{"compound": "trigonal cobalt gallium germanide Co2Ga2Ge", "space_group": "P-3m1", "system": "(10-10) slab, 10.2 Å thick layer", "method": "GGA-PBEsol", "average DOS within approximately ±0.2 eV of the Fermi level [states/eV per atom]": 0.762}
{"compound": "Y4GaAu3", "space_group": "Cm", "method": "r²SCAN", "remark": "doubtful: the cell and its end members may not have kept one structure", "YGa–YAu mixing energy (Cmcm endmembers as reference) [meV/atom]": 26.03}
{"compound": "trigonal chromium indium chloride Cr2InCl6", "space_group": "P-31m", "method": "LDA", "magnetic moment per atom [μB/atom]": 0.8}
{"compound": "orthorhombic BaMgAg intermetallic", "space_group": "Pnma", "system": "(001) slab, 4.5 Å thick layer", "method": "HSE", "remark": "doubtful: it includes the strain energy of another functional's geometry", "surface energy γ [J/m2]": 0.5}
{"compound": "tetragonal strontium nickel antimonide SrNi2Sb2", "space_group": "P4/nmm", "system": "neutral missing Ni atom (v_Ni) (5-fold site), 30-atom supercell, referenced to the pure elements", "method": "MS0", "remark": "doubtful: it includes the strain energy of another functional's geometry", "ΔEf [eV]": 0.5}
{"compound": "tetragonal CrP (chromium(III) phosphide)", "space_group": "I4_1md", "method": "PET-OMat-S (machine-learned potential)", "volume [Å^3/atom]": 12, "experiment": "CrP (Pnma): volume = 12.47 Å³/atom (diffraction)"}
{"compound": "hexagonal LaRh2 intermetallic", "space_group": "P6_3/mmc", "system": "(10-10) slab, 13.9 Å thick layer", "method": "MS-B86bl", "average DOS within approximately ±0.2 eV of the Fermi level [states/eV per atom]": 0.884}
{"compound": "AsSe2", "space_group": "C2/m", "system": "sheet, 1 layer", "method": "vdW-DF2", "electron affinity χ [eV]": 4.4}